First-principles data

compound, space group, system, functional, remark, result, measured
monoclinic Cu2CdGeSeS3(010) surface, #8, "outermost layer half a plane of CuS, subsurface CuS, from the bulk band edges", HSE06, -, electron affinity (EA) 4.72 eV, -
CsTa(PO4)2, C2/m, "(001) surface, ending in half a plane of Cs over O, from the bulk band edges", r2SCAN, -, ionisation energy 5.82 eV, -
delafossite cuprous aluminate, #166, -, r2SCAN, -, volume per atom 9.9 A^3/atom, volume 10.04 Å³/atom (diffraction)
FeHP2O7, P21/c, "(001) surface, ending in H over Fe", r2SCAN+U, -, on-site magnetic moment μ of the outermost Fe atoms 3.83 μ_B, -
orthorhombic YRuSi(100) surface, #62, "outermost layer Si, subsurface Ru", r2SCAN, -, isotropic surface stress f (tensile positive) -0.2 N/m, -
monoclinic BaV3O8, #11, -, r2SCAN+U, -, total magnetic moment per atom 0.00 Bohr magnetons per atom, -
monoclinic K4Ge(P2S6)2(110) surface, #15, "outermost layer S, subsurface K and 2 S, from the bulk band edges", r2SCAN+rVV10, -, ionisation energy 5.56 eV, -
rhombohedral KTbS2, #166, hydrogen interstitial (H_i), r2SCAN+rVV10 with HSE06 band edges, 4f levels left out, transition level (+1/−1) above E_v 2.03 eV; transition level (+1/−1) below E_c 1.17 eV, -